Computed values

| Formula | Symmetry | Case | Theory | Calculated band gap E$_{g}$ [eV] | experiment |
|---|---|---|---|---|---|
| trigonal CdHgS$_{3}$Zn | P3m1, no. 156 | - | PBE+D3(BJ) | 0.7 | - |
| cubic Ge$_{5}$Si$_{3}$ | P$\bar{4}$3m, no. 215 | - | B3PW91 | 1.4 | - |
| tetragonal GeHfLi | I4/mmm, no. 139 | - | vdW-DF2 | 0.0 | - |
| TiWO5 | I4mm | - | PBEsol | 0.7 | - |
| cubic Ba$_{2}$O$_{6}$TiZr | Fm$\bar{3}$m, no. 225 | (001)-plane biaxial strain: +1.5% | PBEsol | 2.2 | unstrained Ba2O6TiZr (alloy, Pm-3m): band gap = 3.3 eV (diffuse reflectance) |
| tetragonal CaIn$_{2}$Se$_{4}$ | I$\bar{4}$, no. 82 | - | PBE | 1.7 | - |
| monoclinic O$_{6}$Si$_{2}$Sn | C2, no. 5 | ε_[100] = +1%, uniaxial | LDA | 3.3 | - |
| CdI2-type HfS$_{2}$ | - | - | GW (G0W0@LDA) | 1.8 | band gap = 1.9 eV |